DFT results

ordered Sc0.2Al0.4Ga0.4N (space group Imm2, #44); PBEsol; hole mass (harmonic mean over directions) 0.862 m_e; shear modulus (Hill average) 77.84 GPa; Young's modulus (Hill average) 204.4 GPa; Poisson's ratio (Hill average) 0.313; longitudinal speed of sound in a polycrystal 8.031 km/s
HfCuSn (space group P63/mmc); RPA@r2SCAN; energy relative to the P63mc structure 8.82 meV/atom
Zr3Mg2O8 (space group C2/m, #12); PBEsol (remark: doubtful); electron effective mass 1.27 m_e
Sn2NbS5Se (space group P3m1, #156), -2.25% strain along [11-20], no Poisson relaxation; rev-vdW-DF2; density of states within about 0.2 eV of the Fermi level 0.265 states/eV per atom; energy relative to the unstrained cell 5.058 meV/atom; uniaxial stress, positive in tension -3.217 GPa
In2CdSiO6 (space group R3, #146), uniaxial [0001] strain of +1.5%; evGW0@r2SCAN; computed smallest direct gap 2.912 eV
BaRuN3 (space group C2/m); sX-LDA; computed band gap 0.30 eV
MgFePd6 (space group Cmcm); r2SCAN; formation energy -0.31 eV/atom
Ni4Co (space group R-3m, #166), uniaxial [0001] strain of +2.4%; SevenNet-l3i5 (machine-learned potential); volume 10.9 Å³/atom
ordered CsHgBrI1.5Cl0.5 (space group Pm, #6); SevenNet-0 (machine-learned potential) (remark: doubtful: it relaxed to a cell whose proportions differ from the given one's by over 8%); volume 50.0 Å³/atom
PtFe2Mo (space group I-4m2, #119); EAM (force field); volume 13.3 Å³/atom
FeNiAs (space group P-62m), spins parallel; r2SCAN; magnetic moment 0.94 μB/atom
Sr2CoAsO6 (space group I4/m); r2SCAN (remark: not the ground state); volume 11.5 Å³/atom
NpLi4O5 (space group I4/m, #87); SevenNet-0 (machine-learned potential); formation energy -2.46 eV/atom
Bi7O5F11 (space group C2); PBEsol; computed smallest direct gap 3.910 eV [experiment: band gap 4.05 eV (UV-vis diffuse reflectance)]
La2Zr2O7 (space group C2/m), +3% biaxial strain in the (001) plane; r2SCAN; volume 18.6 Å³/atom [experiment: unstrained La2Zr2O7 (Fd-3m): volume 14.35 Å³/atom (diffraction)]
Ag2Li2TiS4 (space group I-42m); PET-OMat-S (machine-learned potential); elastic constant C44 12.21 GPa; Poisson's ratio (Hill average) 0.325; longitudinal speed of sound in a polycrystal 4.110 km/s; transverse speed of sound in a polycrystal 2.095 km/s; elastic Debye temperature 251.8 K
Al2NiCo2Ti (space group Amm2, #38); MS-B86bl; computed band gap 0.00 eV
CuAg3Se2 (space group R32, #155); r2SCAN; lattice constant a 7.270 Å; lattice constant c 8.342 Å; density 7.111 g/cm³; mean distance to the nearest neighbour 2.511 Å; shortest distance from Se to its first shell of neighbours 2.301 Å; longest distance from Se to its first shell of neighbours 2.301 Å [experiment: Ag1.5Cu0.5Se (alloy, fcc, Fm-3m): density 7.9 g/cm³ (573 K, X-ray diffraction)]
barium magnesium fluoride (BaMgF4) (space group Cmcm, #63), uniaxial [010] strain of +3%; PBEsol; energy relative to the unstrained cell 1.808 meV/atom; uniaxial stress, positive in tension 1.695 GPa
Sn3Si4C2Ge5 (space group R3m); PBEsol; formation energy 0.39 eV/atom
Al4Co5Ti3 (space group Pmm2, #25), ε_biax = +4.5% in the (010) plane; TASK (remark: doubtful); magnetic moment 0.14 μB/atom
V5Mo3 (space group P4/mmm); r2SCAN; volume 14.1 Å³/atom
scandium dioxide (ScO2) (space group C2/m, #12); r2SCAN+rVV10; formation energy -3.23 eV/atom
InB4N5 (space group I-4, #82); PBEsol; lowest optical phonon at the zone centre (negative if imaginary) 268.3 cm⁻¹; mean electronic relative permittivity 5.444; long-wavelength refractive index (mean over directions) 2.333; birefringence (extraordinary less ordinary index) 0.031